DFT results

Au2Ti, slab model of the (001) surface, about 13 Å thick, with Hg for the outermost Au
functional: PBEsol
remark: doubtful
spin polarisation of the electronic states near the Fermi level: 1.02 %

Si8TaTi3 in Amm2, orthorhombic, antimony incorporated on the silicon sublattice (next to 4 Si, 1 Ta and 3 Ti), 12.5% Sb
functional: revPBE
near-Fermi-level density of states (DOS, window half-width ≈ 0.4 eV): 0.489 states/eV per atom

GePt6Si2 in P-6, hexagonal
functional: r2SCAN
volume: 14.9 Å3/atom

FeGe3La in I4mm, tetragonal, (100) face, 6.5 Å film
functional: PBEsol
mean distance to the closest neighbouring atom: 2.501 angstrom
slab thickness between the outermost nuclei: 4.507 angstrom
minimum distance between any two atoms: 2.282 angstrom

NbNi3 in Pmmn, (100) surface, 6.3 Å film
functional: PBEsol
mean distance to the closest neighbouring atom: 2.481 angstrom
slab thickness between the outermost nuclei: 4.155 angstrom
minimum distance between any two atoms: 2.419 angstrom

Mo2SeTe3 in P3m1, trigonal, bromine incorporated on the selenium sublattice, 1 in 4
functional: PBE+D3(BJ)
substitution energy E_sub: 0.82 eV

zinc-blende AlAs in F-43m, neutral Al vacancy, 54-atom cell
functional: PBE
remark: doubtful: the moment doesn't fit the electron count, so bands are partly filled on this k-mesh
total spin magnetic moment of the cell: 1.25 μB
maximum spin magnetic moment on a single atom: 0.094 μB

BiSbSTe2 in P1, neutral Bi vacancy (next to 3 S and 3 Te), 30-atom cell
functional: PBE+D3(BJ)
mean radial displacement of the defect's first coordination shell (positive outward): 0.017 angstrom
largest displacement of a host atom: 0.491 angstrom

HfO4Si in Cmmm, orthorhombic, (010) face, 9.7 Å film
functional: LDA
ionisation energy: 7.07 eV

Al3N8Ta3 in R-3m, rhombohedral, phosphorus incorporated on the nitrogen sublattice (next to 3 Al and 1 Ta), 1 in 16
functional: PBE
substitution energy E_sub: 3.14 eV

W3S5Te, neutral W vacancy (next to 5 S and 1 Te) in a sheet, 27-atom cell
functional: PBEsol
remark: doubtful
CBM depth below vacuum: 4.84 eV

half-Heusler BiLiMg, neutral lithium-on-magnesium antisite, 24-atom cell, from the pure elements
functional: PBEsol
formation enthalpy: 0.21 eV

anatase O2Ti, (110) face, 6.7 Å film
functional: BLYP
remark: doubtful: it includes the strain energy of another functional's geometry
surface energy: 1.14 J m⁻²
measured: O2Ti (anatase, I41/amd): mean surface energy 0.7 J/m²

Al2CoCu3 in R-3m, rhombohedral, (11-20) face, 3.9 Å film
functional: PBE
E_vac − E_F: 3.98 eV

HfO8Ti2Zr in P1, triclinic
functional: HSE06
remark: doubtful: it includes the strain energy of another functional's geometry
mixing enthalpy with respect to Pc ZrTiO4 and Pc HfTiO4: 0.192 meV atom⁻¹

Al3As3In3P2Sb in P31m, trigonal, (10-10) face, 6.2 Å film
functional: PBE
ionisation energy: 5.17 eV

rhombohedral GeSb2Te4
functional: PBE
volume: 30.3 Å3/atom

Ba6HfO10Ti in I-42m, tetragonal
functional: PBE0
remark: doubtful: it includes the strain energy of another functional's geometry
mixing enthalpy with respect to I4/mcm Ba3TiO5 and I4/mcm Ba3HfO5: 4.693 meV atom⁻¹

CoFeSi2 in P21, monoclinic
functional: PBEsol
total magnetic moment per atom: 0.25 μB per atom

C2NTa6 in P312, trigonal
functional: PET-MAD-S 1.6 (machine-learned potential)
formation energy from the elements: -0.82 eV/atom

stishovite (O2Si)
functional: MACE-MPA-0+D3(BJ) (machine-learned potential)
volume: 8.0 Å3/atom
measured: volume 7.75 Å³/atom (diffraction)

O8Ru3Ti in R-3, rhombohedral, neutral oxygen vacancy (next to 2 Ru and 1 Ti), 24-atom cell, from the pure elements
functional: PBEsol
formation enthalpy: 3.48 eV

NaCl-type GdS, (110) face, 3.9 Å film
functional: PBEsol
remark: not the ground state
E_vac − E_F: 2.89 eV

CdBiS2Br in C2/m, (100) surface, 6.6 Å film
functional: PBE
CBM depth below vacuum: 4.17 eV